Calculated properties

La-Y-Al compound LaY5Al4 [P4/mmm, no. 123], (1 1 0) surface, 5.0 Å film by DFT (r2SCAN) -> specific surface energy 1.04 J/m²
wurtz-stannite Ag2CdSiS4, As replacing S (AsS) (site 1 of 3), 1 in 16 by vdW-DF-C09 -> calculated largest energy gap near the Fermi level 0.530 eV, calculated E_gap (HOMO-LUMO) 0.000 eV [experimental value: undoped Ag2CdSiS4 (Pmn21): band gap = 2.56 eV (powder, diffuse reflectance)]
CdZnSeTe [Cc], (010) surface, 8.6 Å film by HISS -> calculated Eg^dir 2.752 eV
Zr-Pt-Zn compound ZrPtZn2 [F-43m, no. 216], (1 1 0) surface, 4.5 Å film by hybrid DFT (HSE06) (remark: doubtful: it includes the strain energy of another functional's geometry) -> specific surface energy 1.50 J/m²